First-principles data

When MgCrO4 (magnesium chromate) in Cmcm is calculated with r2SCAN0, the theoretical minimum direct energy gap is 4.762 eV.
When BaSrTi2O6 (BST50) in Fm-3m ((110) plane strained biaxially by +2.4%) is calculated with r2SCANh, the theoretical minimum direct energy gap is 2.852 eV. As measured, BaSrTi2O6 (alloy, Pm-3m) has a smallest direct gap of 3.96 eV (film, optical transmittance).
When w-boron nitride (uniaxial ε_[11-20] = -2.4%, ε_⊥ = 0) is calculated with LDA (VWN), the theoretical minimum direct energy gap is 7.999 eV. In experiments on BN (hexagonal (layered), P63/mmc), the smallest direct gap is 6.42 eV (film, 300 K, photocurrent excitation spectroscopy).
We ran HSE06 on rock-salt BaO in Fm-3m and found that its theoretical minimum direct energy gap is 3.346 eV. Experiment gives it a smallest direct gap of 3.98 eV (NaCl type, single crystal, 2 K, direct gap at X point).
We ran r²SCAN on GeMgO6SiZn in R3 ((0001) plane strained biaxially by -3%) and found that its theoretical minimum direct energy gap is 4.526 eV.
When Li2NbO6Ta in R-3 ((0001) plane strained biaxially by +1%) is calculated with PBE, the theoretical minimum direct energy gap is 2.929 eV.
We ran HSE06 on an atomically thin sheet of PtTe2 (platinum ditelluride) and found that its theoretical minimum direct energy gap is 1.553 eV.
We ran GW (G0W0@PBE) on MgO2Zn in P-6m2 and found that its theoretical minimum direct energy gap is 3.755 eV. When MgO2Zn (alloy, P63mc) is measured, the band gap is 4.5 eV (film).
When CGe2O2 in I-4m2 is calculated with GW (G0W0@PBEsol), the theoretical minimum direct energy gap is 2.845 eV.
We ran HSE06@PBE on Ge3O8Zn5 in Pm and found that its theoretical minimum direct energy gap is 3.004 eV.
We ran HSE03 on GeMoO6Pb in P312 and found that its theoretical minimum direct energy gap is 1.530 eV.
When O4SiSn in C2221 (+0.8% uniaxial deformation along [100]) is calculated with r²SCAN, the theoretical minimum direct energy gap is 3.522 eV.
When InAlO3 in R32 (+2.25% uniaxial strain along [1-100]) is calculated with GW (G0W0@PBE), the theoretical minimum direct energy gap is 4.398 eV.
When an atomically thin sheet of Sb3ScTe6 is calculated with HSE06, the theoretical minimum direct energy gap is 1.502 eV.
When BiO6Sr2Ta in Pmm2 (constrained to the Ba2BiTaO6 lattice) is calculated with HSE06@PBE, the theoretical minimum direct energy gap is 3.221 eV.
When O9Pb3Ti2Zr in P4mm is calculated with LDA, the theoretical minimum direct energy gap is 1.786 eV.
We ran HSE06 on B1 lithium chloride ((001) plane strained biaxially by +2%) and found that its theoretical minimum direct energy gap is 7.773 eV. Measurements on unstrained LiCl (Fm-3m) find a band gap of 9.4 eV.
We ran revPBE+D3(BJ) on BrCl3Na4 in Pm-3m ((001) plane strained biaxially by +3%) and found that its theoretical minimum direct energy gap is 4.980 eV.
We ran PBE+D3 on Li2O (lithium oxide) in Fm-3m ((110) plane strained biaxially by +3.6%) and found that its theoretical minimum direct energy gap is 4.749 eV.
When LaAlO3 (lanthanum aluminate) in Pm-3m (constrained to the LaCrO3 lattice) is calculated with PBEsol, the theoretical minimum direct energy gap is 3.477 eV. Experiment gives unstrained LaAlO3 (R-3c) a band gap of 5.6 eV (single crystal, optical measurement).
We ran PBE0@PBE on GeO8Si3 in Immm and found that its theoretical minimum direct energy gap is 6.279 eV.
When TiSi2O6 in C2 (at 7.5 GPa) is calculated with HSE06, the theoretical minimum direct energy gap is 6.309 eV.
We ran PBEsol on 2H-silicon carbide in P63mc (uniaxial ε_[1-100] = +2.4%, ε_⊥ = 0) and found that its theoretical minimum direct energy gap is 3.653 eV. Experimentally, unstrained SiC (3C, F-43m) has a smallest direct gap of 6.0 eV (298 K).
When AlLuO3 in C2/m is calculated with PBE, the theoretical minimum direct energy gap is 2.977 eV.